Calculated properties

[PET-OMat-S (machine-learned potential)] monoclinic Ni3SbI3 (space group Pm, no. 6): volume = 25.8 Å3/atom
[TPSS] L12 TiIr3 (space group Pm-3m), at 6 GPa: volume = 14.1 Å3/atom; vs measured: TiIr3 (Pm-3m) at ambient pressure: volume = 14.21 Å³/atom (diffraction)
[MACE-MPA-0 (machine-learned potential)] tetragonal Ni6TiSb (space group P4/mmm, no. 123): volume = 12.4 Å3/atom
[r2SCAN+D4] tetragonal CHN, at p = 4 GPa: volume = 9.9 Å3/atom
[PET-MAD-S 1.6 (machine-learned potential)] rhombohedral Pb5GeSn4 (space group R3m, no. 160): volume = 37.2 Å3/atom
[PET-MAD-S 1.6 (machine-learned potential)] Al4As3Sb (space group R3m): volume = 24.5 Å3/atom
[r2SCAN] orthorhombic Al2RuSr (space group Cmcm, no. 63): volume = 22.2 Å3/atom
[r2SCAN] rhombohedral WLiNa2O3H3 (space group R3, no. 146): volume = 12.2 Å3/atom
[MEAM (force field)] MnFe5CoNi (space group Immm), +3% biaxial strain in the (001) plane: volume = 11.9 Å3/atom
[PBEsol] orthorhombic Ag2CoSc3 (space group Cmmm, no. 65), under biaxial strain of +2.4% in the (001) plane: volume = 18.1 Å3/atom
[r2SCAN] Heusler MnCo2Si (space group Fm-3m), -1.2% biaxial strain in the (001) plane: volume = 10.8 Å3/atom; vs measured: unstrained MnCo2Si (Fm-3m): volume = 11.09 Å³/atom (diffraction)
[PET-OMAD-S+D3(BJ) (machine-learned potential)] tetragonal Sr2OTe (space group P4/nmm, no. 129), at p = 2 GPa: volume = 24.2 Å3/atom
[PBEsol] orthorhombic Ru2PuSi2 (space group Fmmm, no. 69), under biaxial strain of +2.4% in the (001) plane (remark: not the ground state): volume = 16.6 Å3/atom
[r2SCAN] FeSbO4 (space group I41md), spins ferromagnetic: volume = 10.8 Å3/atom
[SevenNet-0 (machine-learned potential)] rhombohedral Al2Bi2BaO7 (space group R32, no. 155), uniaxially strained by -2% along [0001]: volume = 18.2 Å3/atom
[r2SCAN] monoclinic Al3Cu3Ru4 (space group Cm, no. 8), under biaxial strain of -0.8% in the (001) plane: volume = 13.0 Å3/atom